DFT results

monoclinic B2Fe2Mn3 (C2/c, No. 15), transition: Curie
functional: PBE force theorem
Curie-Weiss temperature by the force theorem: 481 K

monoclinic BaI4La (C2/c, No. 15)
functional: r2SCAN
volume: 42.2 Å³ per atom
experimental value: volume 40.71 Å³/atom (diffraction)

monoclinic beryllium difluoride (C2/c, No. 15)
functional: HSE06
theoretical least direct gap: 10.97 eV

monoclinic ClF3Th (C2/m, No. 12)
functional: HSE06
theoretical band gap: 6.68 eV

CaZn2In (Pmma)
functional: r2SCAN
theoretical band gap: 0.00 eV

tetragonal IrOsSi2U (P4/nmm, No. 129)
functional: r2SCAN
volume: 16.6 Å³ per atom

monoclinic Ca3Mo2O12Ta2 (Pm, No. 6)
functional: r²SCAN+U
net moment: 0.00 μB per atom

Mn4Rh3Au (I4/mmm)
functional: r2SCAN
net moment: 0.00 μB per atom

SrFe2P4 (I4/mmm)
functional: r2SCAN
volume: 16.6 Å³ per atom

tetragonal K2LiP2Y (P-4m2, No. 115)
functional: r²SCANh
theoretical least direct gap: 2.97 eV
density: 2.43 g/cm³

brucite-type hydrated lime
functional: HSE06
theoretical least direct gap: 5.88 eV
density: 2.20 g/cm³
energy above competing phases: -46 meV/atom
experimental value: density 2.23 g/cm³ (298 K)

GdH3 (P63/mmc)
functional: r2SCAN
shear modulus: 56 GPa
Young's modulus: 138 GPa

monoclinic yttrium oxytungstate (P21, No. 4)
functional: PBE
energy of formation: -3.04 eV per atom
experimental value: Y2WO6 (P2/c): formation enthalpy -2929 kJ/mol, or -3.373 eV/atom

tetragonal Ba2OTe (P4/nmm, No. 129)
functional: r²SCAN+rVV10
net moment: 0.00 μB per atom

monoclinic As3Hg2Li5Se12 (Pc, No. 7)
functional: r2SCAN
theoretical band gap: 1.55 eV

rhombohedral CaCdF4 (R-3m, No. 166)
functional: AFQMC on cohesion (with the RPA's size correction)
cohesive energy by AFQMC: 4.38 eV per atom
share of the cohesive energy that comes from correlation: 25 %

cubic Ac2MnNiO6 (Fm-3m, No. 225), transition: Curie
functional: r²SCAN+U fit to orders
Curie-Weiss temperature by the fit to orders: 461 K
magnon bandwidth by the fit to orders: 265 meV
spin-wave stiffness by the fit to orders: 184 meV Å²

K5Cu3Br9 (I4mm)
functional: r²SCAN+rVV10
energy of formation: -1.28 eV per atom

tetragonal Cr2Si6V (I4/mmm, No. 139)
functional: r2SCAN
energy of formation: -0.30 eV per atom

CeRu3Al2 (P6/mmm)
functional: PBE
energy of formation: -0.36 eV per atom

rhombohedral F3RbSn (R3m, No. 160)
functional: r2SCAN
energy of formation: -2.62 eV per atom

monoclinic Hf2LuO6Rb (P21/m, No. 11)
functional: r²SCAN+rVV10
energy of formation: -3.47 eV per atom

tetragonal BaPtSn3 (I4mm, No. 107)
functional: r²SCAN+rVV10
volume: 26.7 Å³ per atom

monoclinic IrNi3Th4 (P21/m, No. 11), nonmagnetic calculation
functional: r2SCAN
density: 12.21 g/cm³
states at Fermi level: 0.799 per eV per atom

NaSnC8 (P-3m1)
functional: r²SCAN+rVV10
density: 2.85 g/cm³
cohesive energy: 6.64 eV/atom
states at Fermi level: 0.168 per eV per atom

orthorhombic Co2TaTe2 (Pnma, No. 62)
functional: r²SCAN+rVV10
largest atomic moment: 1.12 μB
magnetisation: 0.00 T
size of the spin polarisation at Fermi level: 0.0 %
lead of parallel spins over the best other order: -20 meV per magnetic atom

Th4OsAs3 (P4/nmm)
functional: r2SCAN
volume: 26.8 Å³ per atom

triclinic AuCdF7 (P-1, No. 2)
functional: r2SCAN
net moment: 0.00 μB per atom

hexagonal BaSiZn (P63/mmc, No. 194)
functional: PBE
density: 4.71 g/cm³
energy above competing phases: -41 meV/atom
cohesive energy: 2.91 eV/atom
states at Fermi level: 0.283 per eV per atom

KYSiS4 (P21)
functional: HSEsol
volume: 24.2 Å³ per atom

orthorhombic CMo3P (Cmcm, No. 63)
functional: r2SCAN
volume: 12.8 Å³ per atom

CrAsO4 (I41md)
functional: PBE+U
density: 5.29 g/cm³